Simulation summary

Q: What does PBE give for CdZn2S3 (cadmium zinc sulfide) in P3m1 ((0001) biaxial strain, ε = +2.4%)?
A: The lowest optical phonon at the zone centre (negative if imaginary) is 45.92 cm⁻¹, the mean electronic relative permittivity is 6.134 and the long-wavelength refractive index (mean over directions) is 2.477.

Q: What does PW91 give for TiSn3S8 (titanium tin sulfide) in R-3m?
A: The lowest optical phonon at the zone centre (negative if imaginary) is -71.29 cm⁻¹.

Q: What does PBE give for Ga2PAs in P3m1?
A: The lowest optical phonon at the zone centre (negative if imaginary) is 53.75 cm⁻¹.

Q: What does LDA give for Ga4PN3 in P-43m?
A: The lowest optical phonon at the zone centre (negative if imaginary) is 154.2 cm⁻¹.

Task: estimate the PBEsol result for rock-salt TiN in Fm-3m (+1% uniaxial strain along [110], other dimensions held).
Answer: lowest optical phonon at the zone centre (negative if imaginary) 518.3 cm⁻¹

Q: What does MACE-MPA-0 (machine-learned potential) give for GeTeS4 in Cmmm?
A: The lowest optical phonon at the zone centre (negative if imaginary) is -88.32 cm⁻¹.

Task: estimate the PBEsol result for AgYS2 (silver yttrium sulfide) in R-3m (at the lattice parameters of NaYS2).
Answer: lowest optical phonon at the zone centre (negative if imaginary) -44.61 cm⁻¹, mean electronic relative permittivity 7.652, long-wavelength refractive index (mean over directions) 2.766 and birefringence (extraordinary less ordinary index) -0.044

Task: estimate the PBE+D3(BJ) result for Cd2AsCl in P3m1.
Answer: lowest optical phonon at the zone centre (negative if imaginary) 32.02 cm⁻¹

Q: What does SevenNet-l3i5 (machine-learned potential) give for ZrW3Si8 (zirconium tungsten silicide) in Cm (remark: doubtful: it relaxed to a cell whose proportions differ from the given one's by over 8%)?
A: The lowest optical phonon at the zone centre (negative if imaginary) is 16.02 cm⁻¹.

Q: What does PBE give for ordered Ge0.5Si0.5O2 in Cmmm (under uniaxial strain of -2.4% in the [100] direction)?
A: The lowest optical phonon at the zone centre (negative if imaginary) is 177.6 cm⁻¹ and the mean electronic relative permittivity is 3.920.

Q: What does PET-MAD-S 1.6 (machine-learned potential) give for hexagonal CrSi2 (under uniaxial strain of +1.2% in the [0001] direction)?
A: The lowest optical phonon at the zone centre (negative if imaginary) is 208.8 cm⁻¹.

Task: estimate the CHGNet 0.3.0 (machine-learned potential) result for a sheet of MoSSe (on the lattice of GeSSe).
Answer: lowest optical phonon at the zone centre (negative if imaginary) 158.7 cm⁻¹

Q: What does r2SCAN+SOC give for ordered Hf0.5Ti0.5O2 in P-4m2 (at the lattice parameters of HfZrO4)?
A: The lowest optical phonon at the zone centre (negative if imaginary) is -173.4 cm⁻¹.

Task: estimate the EAM (force field) result for hcp Al in P63/mmc (-1% biaxial strain in the (0001) plane).
Answer: lowest optical phonon at the zone centre (negative if imaginary) 121.1 cm⁻¹

Task: estimate the PBE result for NaAlMo2O8 (sodium aluminum molybdenum oxide) in P2 (at the lattice parameters of AgAlMo2O8).
Answer: lowest optical phonon at the zone centre (negative if imaginary) -47.33 cm⁻¹ and mean electronic relative permittivity 5.024

Task: estimate the LDA result for ordered Mg0.5Cd0.5S in P3m1 (2 GPa).
Answer: lowest optical phonon at the zone centre (negative if imaginary) 55.65 cm⁻¹

Task: estimate the PBEsol result for ordered In0.2Al0.8N in R-3m (-2.25% biaxial strain in (0001), no Poisson relaxation).
Answer: lowest optical phonon at the zone centre (negative if imaginary) 123.2 cm⁻¹, mean electronic relative permittivity 5.814, long-wavelength refractive index (mean over directions) 2.411 and birefringence (extraordinary less ordinary index) 0.093
In the lab, In0.2Al0.8N (alloy, P63mc) shows an electronic permittivity of 4.8 (film, along c, 300 K, spectroscopic ellipsometry) and a size of the birefringence of 0.068 (film, at 413 nm, optically positive, spectroscopic ellipsometry).

Task: estimate the PBE result for InGaAlSb3 in P3m1.
Answer: lowest optical phonon at the zone centre (negative if imaginary) 35.39 cm⁻¹

Task: estimate the MACE-MPA-0+D3(BJ) (machine-learned potential) result for Li2TaPO6 in P4/m (8 GPa).
Answer: lowest optical phonon at the zone centre (negative if imaginary) -478.4 cm⁻¹

Q: What does PBE give for AgGaTe2 (silver gallium telluride) in I-42d?
A: The lowest optical phonon at the zone centre (negative if imaginary) is 31.52 cm⁻¹.

Q: What does rigid-ion Morse (force field) give for rutile GeO2 (under uniaxial strain of -1.2% in the [001] direction)?
A: The lowest optical phonon at the zone centre (negative if imaginary) is 224.8 cm⁻¹.

Q: What does PET-MAD-S 1.6 (machine-learned potential) give for ZnGeN2 in R3m ((0001) biaxial strain, ε = +0.8%)?
A: The lowest optical phonon at the zone centre (negative if imaginary) is 133.0 cm⁻¹.

Q: What does PBE+D3(BJ) give for HfF2I2 in Cmmm (0.5 GPa)?
A: The lowest optical phonon at the zone centre (negative if imaginary) is 36.26 cm⁻¹.

Task: estimate the LDA result for SiC in P6_3/mmc (under uniaxial strain of -1% in the [11-20] direction).
Answer: lowest optical phonon at the zone centre (negative if imaginary) 183.2 cm⁻¹

Q: What does PBEsol give for B4N3P in Cm (-1.5% biaxial strain in the (001) plane)?
A: The lowest optical phonon at the zone centre (negative if imaginary) is 287.4 cm⁻¹, the mean electronic relative permittivity is 6.906 and the long-wavelength refractive index (mean over directions) is 2.628.

Task: estimate the MACE-MPA-0 (machine-learned potential) result for Ga3GdO6 in Cm.
Answer: lowest optical phonon at the zone centre (negative if imaginary) 53.21 cm⁻¹

Task: estimate the SevenNet-l3i5 (machine-learned potential) result for hcp Co ((0001) biaxial strain, ε = -1.5%).
Answer: lowest optical phonon at the zone centre (negative if imaginary) 127.8 cm⁻¹

Q: What does PET-OMat-S (machine-learned potential) give for Cd2AsBr in P3m1?
A: The lowest optical phonon at the zone centre (negative if imaginary) is 33.19 cm⁻¹.

Task: estimate the PET-MAD-S 1.6 (machine-learned potential) result for B2NP in R3m (under uniaxial strain of +0.8% in the [0001] direction).
Answer: lowest optical phonon at the zone centre (negative if imaginary) 310.1 cm⁻¹

Task: estimate the PBE result for intermetallic MoRu2Al in Fm-3m.
Answer: lowest optical phonon at the zone centre (negative if imaginary) 134.2 cm⁻¹

Q: What does SevenNet-0 (machine-learned potential) give for marcasite-type RuAs2 in Pnnm (+1.5% uniaxial strain along [010])?
A: The lowest optical phonon at the zone centre (negative if imaginary) is 65.99 cm⁻¹.

Task: estimate the PBEsol result for LiMgAs (lithium magnesium arsenide) in P4/nmm.
Answer: lowest optical phonon at the zone centre (negative if imaginary) 108.0 cm⁻¹